First-principles data

When VTiS4 [P-3m1] (ε_biax = -0.8% in the (0001) plane) is calculated with DFT (LDA), the density of states within about 0.2 eV of the Fermi level is 0.510 states/eV per atom, the spin polarisation near the Fermi level is 5.71 % and the largest spin moment on one atom is 0.439 μB.
When AlInCoRu [P4mm] is calculated with MACE-MPA-0 (machine-learned potential), the lowest optical phonon at the zone centre (negative if imaginary) is 132.5 cm⁻¹.
When Co9WTa2 [R3m] (+1.5% strain along the [0001] axis, no transverse cell relaxation) is calculated with DFT-PBEsol, the theoretical band gap is 0.0 eV.
We ran DFT-PBE on Tb2FeGa8 [P4/mmm] and found that its energy of formation is -0.4 eV per atom.
We ran SevenNet-l3i5 (machine-learned potential) on ordered Sn0.25Ge0.125Si0.625 [Pm] (remark: without LO-TO splitting) and found that its top optical phonon is 421 cm⁻¹.
We ran DFT (LDA) on a two-dimensional (2D) nanosheet of ZrS2 and found that its ionization potential is 6.5 eV.
When NbScSi4 [F222] is calculated with DFT-PBEsol, the theoretical band gap is 0.0 eV.
When B2PAs [P-4m2] is calculated with SevenNet-0 (machine-learned potential), the bulk modulus is 145 GPa.
We ran DFT-PBE on Co3ZnF8 [P2/m] and found that its volume is 12 Å³ per atom.
We ran MS2 on Ca2LiGe [F-43m] (remark: doubtful) and found that its mean Fermi velocity is 4.555 10⁵ m/s.
We ran hybrid DFT (HSE06) on ordered SnS0.25Se0.75 [Pm] (remark: doubtful: the step to a band edge, which was taken from another method's bands, may not hold here) and found that its theoretical band gap is 0.0 eV. In experiments on SnS0.25Se0.75 (alloy, Pnma), the band gap is 0.99 eV (77 K).
We ran DFT-PBEsol on NiMoGe4 [R-3m] and found that its density of states within about 0.2 eV of the Fermi level is 0.445 states/eV per atom.
We ran SevenNet-l3i5 (machine-learned potential) on ZnSnMg4O6 [P2/m] and found that its lowest optical phonon at the zone centre (negative if imaginary) is -96.48 cm⁻¹.
When Cs6OI4 [R-3c] is calculated with MACE-MPA-0 (machine-learned potential), the bulk modulus is 9 GPa.
When SnTaS2 [P63/mmc] is calculated with DFT (r2SCAN), the lattice constant a is 3.326 Å, the lattice constant c is 17.52 Å, the density is 7.198 g/cm³ and the mean distance to the nearest neighbour is 2.559 Å. In the lab, it shows a = 3.28 Å (powder, X-ray diffraction) and a density of 7.31 g/cm³ (density from cell, neutron powder diffraction).
We ran DFT-PBEsol on Cu5Pt [P-3m1] and found that its density is 11.62 g/cm³, its mean distance to the nearest neighbour is 2.521 Å, its lattice constant a is 2.615 Å, its lattice constant c is 12.37 Å and its mean distance from the Pt site to its 12 nearest neighbours is 2.637 Å.